Computed values

Q: What does HSE06 with spin-orbit coupling give for cubic ordered GaSb0.25As0.75 (P-43m, No. 215)?
A: The HSE06 band gap including spin-orbit coupling is 0.67 eV, the ΔSO (HSE06+SOC) is 0.498 eV, the HSE06 spin-splitting energy ΔE at the VBM is 0.000 meV, the HSE06 spin splitting at the conduction band minimum is 0.000 meV, the HSE06 k-linear spin-splitting coefficient at the CBM is 0.00 eV Å and the Rashba contribution to the spin texture at the conduction band edge (HSE06) is 0.00 %.
In the lab, GaSb0.25As0.75 (alloy, F-43m) shows a band gap of 1.08 eV (film, 300 K, photoemission).

Task: estimate the HSE06 with spin-orbit coupling result for orthorhombic Bi2GeO5 (Cmc2_1, No. 36).
Answer: HSE06 band gap including spin-orbit coupling 3.43 eV, HSE06 spin-splitting energy ΔE at the VBM 0.000 meV, linear-in-k spin-splitting parameter of the valence band edge from HSE06 0.09 eV Å, relative weight of the Rashba component in the HSE06 valence-band-edge spin texture 64 %, single-axis spin fraction at the valence band edge in HSE06 98 % and overall uniaxial spin fraction at the valence band maximum in HSE06 98 %
As measured, Bi2GeO5 (orthorhombic, Cmc21) has an optical gap of 3.35 eV (powder, nanostructure, from absorption edge near 370 nm, nanosheet microflowers, UV-vis diffuse reflectance).

Task: estimate the HSE06 with spin-orbit coupling result for MgGa2Se4 (I-4).
Answer: HSE06 band gap including spin-orbit coupling 2.83 eV, HSE06 spin-splitting energy ΔE at the VBM 27 meV, linear-in-k spin-splitting parameter of the valence band edge from HSE06 0.25 eV Å, relative weight of the Rashba component in the HSE06 valence-band-edge spin texture 0.00 %, single-axis spin fraction at the valence band edge in HSE06 51 % and overall uniaxial spin fraction at the valence band maximum in HSE06 51 %
When MgGa2Se4 (I-4) is measured, the band gap is 2.96 eV (defect chalcopyrite-like, tetragonal, powder, 300 K, UV-Vis-NIR diffuse reflectance).

Task: estimate the HSE06 with spin-orbit coupling result for tetragonal AlMg2AgTe4 (I-42m, No. 121).
Answer: HSE06 band gap including spin-orbit coupling 2.45 eV, ΔSO (HSE06+SOC) 0.787 eV, HSE06 spin-splitting energy ΔE at the VBM 10 meV, linear-in-k spin-splitting parameter of the valence band edge from HSE06 0.27 eV Å, relative weight of the Rashba component in the HSE06 valence-band-edge spin texture 0.00 % and single-axis spin fraction at the valence band edge in HSE06 50 %

Q: What does HSE06 with spin-orbit coupling give for monoclinic SnCdSbAs (Cc, No. 9)?
A: The HSE06 band gap including spin-orbit coupling is 0.00 eV.

Task: estimate the HSE06 with spin-orbit coupling result for rhombohedral ordered Sn0.75Ge0.25Te (R3m, No. 160).
Answer: HSE06 band gap including spin-orbit coupling 0.18 eV, HSE06 spin-splitting energy ΔE at the VBM 16 meV, linear-in-k spin-splitting parameter of the valence band edge from HSE06 0.42 eV Å, relative weight of the Rashba component in the HSE06 valence-band-edge spin texture 0.00 %, HSE06 spin splitting at the conduction band minimum 34 meV and HSE06 k-linear spin-splitting coefficient at the CBM 0.94 eV Å

Q: What does HSE06 with spin-orbit coupling give for ScIn7Al24P32 (P-43m)?
A: The HSE06 band gap including spin-orbit coupling is 2.31 eV, the ΔSO (HSE06+SOC) is 0.098 eV, the HSE06 spin-splitting energy ΔE at the VBM is 0.000 meV, the CBM split-off energy calculated with HSE06 is 0.014 eV, the HSE06 spin splitting at the conduction band minimum is 0.000 meV and the HSE06 k-linear spin-splitting coefficient at the CBM is 0.00 eV Å.